* cubic FeBaO<sub>3</sub> (Pm-3m, cubic), +2.4% [001] uniaxial strain: TM average volume per atom 12.2 Å³ per atom [observed: unstrained FeBaO3 (R3m): volume = 13.08 Å³/atom (293 K, diffraction)]